Computed values

r²SCAN+D4 predicts that Fr₄Na₄TeSe₃ (I4mm) (remark: doubtful: it includes the strain energy of another functional's geometry) has a formation energy of -1.25 eV/atom.
DFT-PBEsol gives Er₃As₂S (P-3m1) (in the Sc₃As₂S lattice) a mean distance to the nearest neighbour of 2.653 Å and a mean distance from the Er site to its 6 nearest neighbours of 2.664 Å.
DFT-HSE06 predicts that CsIS2O (Cm) has a calculated band gap of 2.62 eV.
DFT-PBEsol gives copper(I) nitrate (CuNO₃) (R-3c) an elastic constant C13 of 54.11 GPa, an elastic constant C33 of 94.14 GPa, an elastic constant C44 of 14.12 GPa, a Poisson's ratio (Hill average) of 0.390, a longitudinal speed of sound in a polycrystal of 4.983 km/s and a transverse speed of sound in a polycrystal of 2.120 km/s.
optB86b-vdW predicts that intermetallic Ag₂Au₄In (Cm) has a density of states within about 0.4 eV of the Fermi level of 0.283 states/eV per atom.
DFT-PBEsol gives CsClF₆ (R-3) (-1.6% (0001) biaxial strain) a calculated band gap of 3.48 eV.
MS0 predicts that intermetallic Ni₂Cu₂Al (I4/mmm) has a density of states within about 0.2 eV of the Fermi level of 0.428 states/eV per atom.
DFT-PBEsol predicts that beta-germanium nitride (external pressure of 10 GPa) (remark: without LO-TO splitting) has a highest zone-center phonon of 945 cm-1. Experimentally, Ge3N4 (Fd-3m) at ambient pressure has a highest zone-centre phonon of 854 cm⁻¹ (polycrystal, Raman).
DD-r²SCANH predicts that strontium magnesium antimonide (Sr₂MgSb₂) (Cmc2₁) (-2.4% strain along [001], no Poisson relaxation) has a calculated band gap of 1.61 eV.
DFT-HSE06 gives ruthenium zinc silicide (Ru₃Zn₂Si) (P2/m) a density of states within about 0.4 eV of the Fermi level of 0.688 states/eV per atom.
DFT-PBEsol predicts that intermetallic LaZnGa₃ (I4mm) has a lattice constant a of 4.321 Å, a lattice constant c of 10.35 Å, a density of 7.106 g/cm³ and a mean distance to the nearest neighbour of 2.632 Å.
LMBJ predicts that cesium sodium palladium hydride (CsNaPdH₂) (I4mm) (+1.5% (001) biaxial strain) has a calculated band gap of 1.11 eV.
DFT-r2SCAN gives gallium vanadate (GaVO₄) (I4₁/amd) (external pressure of 6 GPa) a volume of 10.5 Å³/atom.
AK13 gives Al4HfTiO10 (Amm2) a mean electronic relative permittivity of 3.462 and a long-wavelength refractive index (mean over directions) of 1.861.
DFT-PBEsol predicts that Ca₃S₂Te (P-3m1) has a static dielectric constant of 12.6.
SOGGA11 predicts that nickel gallium phosphide (NiGaP) (F-43m) (remark: without LO-TO splitting) has a highest zone-center phonon of 204 cm-1.
DFT-HSE06 gives TiRh2 (Cmmm) (+1% biaxial strain in the (001) plane, other dimensions held) a calculated band gap of 0.00 eV.
DFT-HSE06 gives niobium titanium carbide (Nb₂Ti₂C₃) (R3m) a density of states within about 0.2 eV of the Fermi level of 0.281 states/eV per atom.
TPSS predicts that intermetallic MgSc₂Pd₃ (P4/mmm) (remark: doubtful) has a density of states within about 0.2 eV of the Fermi level of 0.492 states/eV per atom.
optB86b-vdW+SOC predicts that Pd5AuAg2 (P2/m) has a density of states within about 0.2 eV of the Fermi level of 1.091 states/eV per atom.
mBEEF predicts that sodium lithium phosphide (NaLi₂P) (Fm-3m) has a calculated band gap of 2.18 eV.
DFT-HSE06 predicts that Cd2Sc3InO8 (R-3m) (-1.2% biaxial strain in the (0001) plane) has a calculated smallest direct gap of 4.138 eV.
PET-OMAD-S (machine-learned potential) predicts that stannite Cu2CdSnS4 (I-42m) has a volume of 20.7 Å³/atom.
CHGNet 0.3.0 (machine-learned potential) gives zinc-blende boron nitride (+3.6% strain along [111], no Poisson relaxation) an energy relative to the unstrained cell of 15.68 meV/atom and a uniaxial stress, positive in tension of 23.51 GPa.
Stillinger-Weber (force field) gives Cd₄ZnSe₂Te₃ (R3m) an elastic constant C44 of 21.97 GPa, a Poisson's ratio (Hill average) of 0.295, a longitudinal speed of sound in a polycrystal of 3.720 km/s, a transverse speed of sound in a polycrystal of 2.006 km/s and an elastic Debye temperature of 214.2 K.
MS0 predicts that hafnium platinum selenide (Hf₂PtSe₆) (P-3m1) (in the Hf₂PtS₆ lattice) has a density of states within about 0.2 eV of the Fermi level of 0.114 states/eV per atom.
vdW-DF-cx predicts that intermetallic YScSn₂ (Pm) has a density of states within about 0.4 eV of the Fermi level of 0.593 states/eV per atom.
DFT-PBEsol gives CaLaPTe (R3m) a formation energy of -1.55 eV/atom.
DFT-HSE06 gives scandium indium nitride (Sc₂InN) (R-3m) (remark: without LO-TO splitting) a highest zone-center phonon of 460 cm-1.
DFT-HSE06 gives tantalum titanium indium boride (TaTi₂InB) (P4/mmm) (remark: without LO-TO splitting) a highest zone-center phonon of 729 cm-1.
mBJ gives gallium tantalate (GaTaO₄) (Cmmm) a hole mass (harmonic mean over directions) of 1.984 m_e.
SevenNet-0 (machine-learned potential) predicts that titanium zirconium germanide (TiZrGe) (Pmm2) has a bulk modulus of 117 GPa.